Calculated properties

* AlAs₃Sc₂ (P6̄m2): vdW-DF-cx mean atomic volume 20.2 Å³ per atom
* rock-salt PbSe (Fm-3m): DFT-LDA mean atomic volume 28.2 Å³ per atom [measured: volume 28.67 Å³/atom (298 K, diffraction)]
* In₃Sn₃SrZr (P4mm): GGA-PBE mean atomic volume 26.2 Å³ per atom
* K2Sn2PSb (P3m1): rev-vdW-DF2 mean atomic volume 33.7 Å³ per atom
* KLaNbO₆Ru (F4̄3m), -3% uniaxial strain parallel to [111]: SevenNet-l3i5 (machine-learned potential) mean atomic volume 12.9 Å³ per atom
* fluorite-type silica: GGA-PBEsol mean atomic volume 7.9 Å³ per atom [measured: SiO2 (P3221): volume 12.56 Å³/atom (298 K, diffraction)]
* PtCu2 (P-3m1), +1% biaxial strain in the (0001) plane: revPBE mean atomic volume 13.9 Å³ per atom
* RbK2Ni2O4 (Cmcm): PBE+U mean atomic volume 17.0 Å³ per atom